Compound; Symmetry; Case; measured; Theory; Remark; Result
rhombohedral CaScS2; R-3m, rhombohedral; neutral nitrogen at an interstitial site, 28-atom simulation cell; -; LDA; -; mean density of states in a window of roughly ±0.4 eV centred on EF 0.338 states/eV per atom
rhombohedral Hf3Zr2CN4; R3m, rhombohedral; -; -; GGA-PBEsol; -; mean density of states in a window of roughly ±0.4 eV centred on EF 0.282 states/eV per atom
tetragonal LaSnSe; P4/nmm, tetragonal; neutral selenium antisite on the tin site, 24-atom simulation cell; -; HSE; -; mean density of states in a window of roughly ±0.4 eV centred on EF 0.361 states/eV per atom
trigonal AgSbTe2; P-3m1, trigonal; neutral silver antisite on the antimony site (site 2 of 2), 36-atom simulation cell; -; GGA-PBEsol; -; mean density of states in a window of roughly ±0.4 eV centred on EF 0.450 states/eV per atom
trigonal SrHfB2C2; P-3m1, trigonal; carbon-site phosphorus, 1/8 substitution; -; LDA; -; mean density of states in a window of roughly ±0.4 eV centred on EF 0.250 states/eV per atom
monoclinic Ca3Ni6Cu2Al; C2/m, monoclinic; -; -; HSE12; -; mean density of states in a window of roughly ±0.4 eV centred on EF 0.291 states/eV per atom
LaSc3Zn4; P4/mmm; neutral La interstitial, 32-atom cell; -; r2SCAN+SOC; -; mean density of states in a window of roughly ±0.4 eV centred on EF 0.783 states/eV per atom
monoclinic Sc3AsSe2; C2/m, monoclinic; -; -; GGA-PBEsol; -; mean density of states in a window of roughly ±0.4 eV centred on EF 0.469 states/eV per atom
tetragonal La2Pd2In; P4/mbm, tetragonal; neutral lanthanum antisite on the palladium site, 30-atom simulation cell; -; HSE; -; mean density of states in a window of roughly ±0.4 eV centred on EF 0.569 states/eV per atom
cubic CuCr2O4; Fd-3m, cubic; -; CuCr2O4 (Fddd): ordered moment = 2.61 μB (for Cr, 2 K, neutron powder diffraction); WC; -; "mean density of states in a window of roughly ±0.4 eV centred on EF 0.540 states/eV per atom; degree of spin polarisation around EF 98.53 %; maximum local spin moment 2.587 μ_B"
Li2SrAg2P2; R-3m; -; -; HSE; -; mean density of states in a window of roughly ±0.4 eV centred on EF 0.041 states/eV per atom
Ti2V11; R-3m; neutral V vacancy (6-fold site), 52-atom cell; -; HSE; -; mean density of states in a window of roughly ±0.4 eV centred on EF 0.886 states/eV per atom
V4AgTe8; I-4m2; neutral Ag-on-Te antisite (4-fold site), 26-atom cell; -; GGA-PBEsol; -; "mean density of states in a window of roughly ±0.4 eV centred on EF 0.588 states/eV per atom; degree of spin polarisation around EF 15.68 %; cell spin magnetic moment 12.08 μ_B; maximum local spin moment 1.617 μ_B"
cubic MnAl; Pm-3m, cubic; manganese-site vanadium, 1/16 substitution; -; BLYP; -; "mean density of states in a window of roughly ±0.4 eV centred on EF 1.028 states/eV per atom; degree of spin polarisation around EF -45.50 %; cell spin magnetic moment 36 μ_B; maximum local spin moment 2.373 μ_B"
TaNbAu; P4/nmm; -; -; GGA-PBEsol; -; "mean density of states in a window of roughly ±0.4 eV centred on EF 0.713 states/eV per atom; mixing energy relative to Nb2Au and Ta2Au in the P4/nmm structure -2.188 meV per atom"
tetragonal Cs2ZnF5; P4/mmm, tetragonal; neutral fluorine monovacancy (5-fold site), 32-atom simulation cell; -; r2SCAN+SOC; -; mean density of states in a window of roughly ±0.4 eV centred on EF 0.474 states/eV per atom
cubic TiAl3; -; aluminum-site germanium, 1/24 substitution; -; r2SCAN+rVV10; -; mean density of states in a window of roughly ±0.4 eV centred on EF 0.527 states/eV per atom
orthorhombic Ca2Pd4SnGe3; C222, orthorhombic; germanium-site gallium (4-fold site), 1/9 substitution; -; LDA; -; mean density of states in a window of roughly ±0.4 eV centred on EF 0.471 states/eV per atom
filled beta-Mn-type Mo3Ni2N; -; neutral nickel monovacancy, 24-atom simulation cell; -; BEEF-vdW; doubtful: the average over energy may be far from the value at the Fermi level itself, and can even change the other way; mean density of states in a window of roughly ±0.4 eV centred on EF 0.689 states/eV per atom
tetragonal Ba2CaMg3; P4/mmm, tetragonal; calcium-site lanthanum, 1/4 substitution; -; HSE; -; mean density of states in a window of roughly ±0.4 eV centred on EF 0.788 states/eV per atom
Ta3WCu4Al4; Cm; neutral Cu-on-Al antisite (next to 2 Al, 4 Cu and 6 Ta), 36-atom cell; -; LDA; doubtful: the average over energy may be far from the value at the Fermi level itself, and can even change the other way; mean density of states in a window of roughly ±0.4 eV centred on EF 0.559 states/eV per atom
B1 InAs; -; indium-site antimony, 1/27 substitution; -; HSE; doubtful; mean density of states in a window of roughly ±0.4 eV centred on EF 0.363 states/eV per atom
La3NiAl5; P-62m; Sn substituting for Al (6-fold site), 20% Sn; -; GGA-PBEsol; -; mean density of states in a window of roughly ±0.4 eV centred on EF 0.647 states/eV per atom
trigonal Cr2WMoN4; P3m1, trigonal; chromium-site tin (site 2 of 4), 25% Sn-doped; -; r²SCAN; -; "mean density of states in a window of roughly ±0.4 eV centred on EF 0.401 states/eV per atom; degree of spin polarisation around EF 13.01 %; cell spin magnetic moment 6.079 μ_B; maximum local spin moment 2.327 μ_B"